At the DFT (PBE) level, a neutral P vacancy (3-fold site) in MoNiP [P-62m] (27-atom cell, from the pure elements) (remark: doubtful: it includes the strain energy of another functional's geometry) shows a formation enthalpy of 2.6 eV.
At the DFT (PBEsol) level, the (010) surface of Pt2Si [Pnma] (3.6 Å film) (remark: doubtful) shows a mean density of states in a window of roughly ±0.2 eV centred on E<sub>F</sub> of 0.380 states/eV per atom.
According to MACE-MPA-0+D3(BJ) (machine-learned potential), LaYTa2O8 [C2] has a compression modulus of 148 GPa.
According to r2SCAN+D3(BJ), trigonal Pt<sub>3</sub>TeSe<sub>5</sub> [P3m1] (remark: doubtful) has a c-axis lattice parameter of 15.51 Å.
At the DFT-LDA level, the (110) surface plane of orthorhombic Ni<sub>2</sub>CoFeB<sub>2</sub> [Fmm2] (7.3 Å film) shows a mean density of states in a window of roughly ±0.2 eV centred on E<sub>F</sub> of 0.999 states/eV per atom, a spin polarization near the Fermi level of -45.16 % and a largest local spin magnetic moment μ<sub>spin</sub> of 2.512 μB.
According to PET-OMat-S (machine-learned potential), the (100) surface of Au3In [Pmmn] (9.4 Å film) has a surface energy per unit area of 0.6 J m⁻².
According to DFT-LDA, monoclinic Sn<sub>7</sub>GeSi<sub>4</sub>C<sub>4</sub> [Cm] (remark: doubtful: it includes the strain energy of another functional's geometry) has a ΔH<sub>mix</sub> relative to Ge<sub>2</sub>SiC (Pmn21) and Sn<sub>2</sub>SiC (Pmn21) of 2.178 meV/atom.
As measured, SnSe (orthorhombic (GeS-type, Pnma)) has an ionisation energy of 4.92 eV ((100) face, XPS secondary cut-off). According to rVV10, an ultrathin sheet of α-SnSe [Pnma] (2 layers) has an ionization potential of 4.6 eV.
At the DFT (PBEsol) level, monoclinic BiCu<sub>4</sub>As<sub>2</sub>PS<sub>4</sub> [Pm] shows an enthalpy of formation of -0.2 eV per atom.
In experiments on GeTe (R3m), the formation enthalpy is -7.8 kcal/mol (298 K). According to PET-MAD-S 1.6 (machine-learned potential), α-GeTe has an enthalpy of formation of 0.0 eV per atom.
At the DFT (PBEsol) level, GaAlIn4P2As4 [P1, No. 1] shows a compression modulus of 64 GPa.
At the SevenNet-l3i5 (machine-learned potential) level, the (11-20) surface plane of rhombohedral Ta<sub>2</sub>BP [R-3m] (5.0 Å film) shows a surface energy per unit area of 2.2 J m⁻².
At the r2SCAN meta-GGA level, tetragonal HfSi<sub>4</sub>C<sub>5</sub> [I-4] shows a cell volume per atom of 11 Å³ per atom.
At the PBE+D3(BJ) level, a neutral Se-on-S antisite (site 5 of 5) in Mg3Zn3S5Se [P3m1] (36-atom cell, from the pure elements) (remark: doubtful: it includes the strain energy of another functional's geometry) shows a formation enthalpy of 0.4 eV.
According to DFT (PBE), a sodium dopant on a strontium site in tetragonal Ti<sub>2</sub>SrBaO<sub>6</sub> [P4mm] (1 in 4) (remark: doubtful: the moment doesn't fit the electron count, so bands are partly filled on this k-mesh) has a cell spin magnetic moment of 0.556 μB and a largest local spin magnetic moment μ<sub>spin</sub> of 0.046 μB.
At the r2SCAN meta-GGA level, a tellurium dopant on an iodine site in orthorhombic KIF<sub>4</sub> [Fmmm] (1 in 4) shows a cell spin magnetic moment of 1 μB and a largest local spin magnetic moment μ<sub>spin</sub> of 0.491 μB.
According to DFT (PBE), Pb4TeS3 [Pm-3m] has a compression modulus of 47 GPa.
According to GFN1-xTB (tight binding), monoclinic SnGe<sub>2</sub>Si<sub>9</sub> [Cm] has a cell volume per atom of 23 Å³ per atom.
According to DFT-LDA, Co2NiSi6 [Immm] (remark: doubtful: it includes the strain energy of another functional's geometry) has an enthalpy of formation of -0.5 eV per atom.
According to DFT (PBE), the (010) surface plane of monoclinic AlAuS<sub>3</sub> [Cc] (11.3 Å film) has a CBM depth below vacuum of 5.4 eV.
Measurements on undoped KSbS2 (C2/c) find a band gap of 1.67 eV (polycrystal, 300 K, database entry flagged as not calculated). At the DFT (PBE) level, a neutral antimony vacancy in monoclinic KSbS<sub>2</sub> [C2/c] (32-atom cell) shows a calculated largest energy gap near the Fermi level of 1.609 eV and a calculated highest occupied to lowest unoccupied eigenvalue gap of 0.000 eV.
According to DFT (PBEsol), orthorhombic NiCoB<sub>2</sub> [Pmn2<sub>1</sub>] has a frequency of the lowest Γ-point optical mode (negative values denote imaginary frequencies) of 191.4 cm^-1.
According to DFT (PBE), the (11-20) surface plane of rhombohedral Ga<sub>5</sub>PAs<sub>4</sub> [R3m] (6.0 Å film) has a surface energy per unit area of 0.6 J m⁻².
At the DFT (PBEsol) level, the (100) surface of Li4NiPdAs4 [C2/m] (6.3 Å film) shows a calculated VBM–CBM gap of 0.0 eV.
According to DFT (PBEsol), a bromine dopant on a sulfur site in orthorhombic Cd<sub>3</sub>SeS<sub>2</sub> [Imm2] (1 in 10) (remark: doubtful: it relaxed to a cell whose proportions differ from the given one's by over 8%) has an energy of substitution of 0.7 eV.
According to r2SCAN+rVV10, a (11-20)-oriented film of CaKCO<sub>3</sub>F (about 8 Å thick) has an ionization potential of 6.1 eV.
According to SevenNet-l3i5 (machine-learned potential), tetragonal NbTa<sub>4</sub>C<sub>5</sub> [I4/mmm] has an enthalpy of formation of -0.6 eV per atom.
According to DFT (PBE), a sheet of Bi4TeS5 has an ionization potential of 6.3 eV.
At the SevenNet-0 (machine-learned potential) level, a neutral interstitial lithium atom in monoclinic InAlMg<sub>2</sub>P<sub>2</sub>O<sub>10</sub> [P2<sub>1</sub>] (32-atom cell, from the pure elements) shows a formation enthalpy of -1.3 eV.
According to PBEsol0, a copper dopant on a zinc site (site 1 of 4) in trigonal Zn<sub>2</sub>MgO<sub>3</sub> [P3m1] (1 in 12) has a calculated highest occupied to lowest unoccupied eigenvalue gap of 2.982 eV, a cell spin magnetic moment of 1 μB and a largest local spin magnetic moment μ<sub>spin</sub> of 0.782 μB.
In the lab, Na3Sb (P63/mmc) shows a band gap of 1.1 eV (α). At the MS2 level, Na3As-type Na<sub>3</sub>Sb shows a calculated VBM–CBM gap of 0.9 eV.
At the DFT-LDA level, the (100) surface plane of tetragonal Co<sub>2</sub>Sb [P4/nmm] (9.3 Å film) shows an electron work function of 4.6 eV.